DFT results

Na4SnS4 in P-421c, (001) surface, 14.0 Å film / WC / IP: 5.7 eV
body-centered cubic Mo(001) surface, film thickness 4.7 Å / WC / calculated bandgap energy: 0.0 eV [experiment: bulk Mo (Im-3m): band gap = 0 eV (a metal, no gap)]
tetragonal Ge3 Si2 Sn1(100) surface in I4̄m2, H-terminated 8.1 Å slab / HSE06@PBE / calculated lowest direct band-gap energy E_dir: 1.490 eV
tetragonal B1 C2 Pd2(110) surface in I4/mmm, film thickness 8.2 Å / DFT-PBE / average nearest-neighbour interatomic distance: 1.714 angstrom / slab thickness between the outermost nuclei: 6.230 angstrom / shortest nearest-neighbor distance: 1.470 angstrom